How well do first-principles methods describe C9H9Br3 (P-1)?

### Volume
| source | value | notes |
|---|---|---|
| r2SCAN+rVV10 | 11.53 Å³/atom | calculated |
| experiment | 12.01 Å³/atom | 173 K, diffraction |
| experiment | 12.10 Å³/atom | 226 K, diffraction |
| experiment | 13.02 Å³/atom | 150 K, diffraction |